Calculations on FeCoPd4Ni5 [Cm, #8] ((001)-plane biaxial strain: +3%) with DFT-PBEsol yield a calculated band gap of 0.00 eV.
Calculations on C3H6N10O3 [P1, #1] with r²SCAN+D3(BJ) yield a volume of 9.2 Å³ per atom. In experiments on C3H6N10O3 (P1), the volume is 9.53 Å³/atom (296 K, diffraction).
With DFT (r2SCAN), we obtain for rock-salt ZnS [Fm-3m] (started as rocksalt) an energy relative to the wurtzite structure of 311.6 meV/atom.
Calculations on 6H-Ba4Ta2O9 [P6_3/m, #176] (+1.2% uniaxial deformation along [1-100]) with DFT (r2SCAN) yield an energy relative to the unstrained cell of 0.811 meV/atom and a uniaxial stress, positive in tension of 1.174 GPa.
With DFT (r2SCAN), we obtain for Ga4Al2As3Bi3 [P3m1] (+1.8% shear strain between [11-20] and [0001]) an energy relative to the unstrained cell of 0.760 meV/atom and a shear stress of 0.508 GPa.
With WC, we obtain for MnWC2 [P63/mmc] (on the lattice of MnWN2) (remark: doubtful) a spin polarisation near the Fermi level of 16.58 %.
Calculations on OsNi6Cu [P4/mmm, #123] with vdW-DF-cx yield a density of states within about 0.2 eV of the Fermi level of 1.249 states/eV per atom.
Calculations on LuIn2BiTe4 [P2/m] (on the lattice of LaIn2BiTe4) with DFT (r2SCAN) (remark: doubtful: the gap is so narrow that the bands may be crossed or inverted) yield a calculated smallest direct gap of 0.781 eV.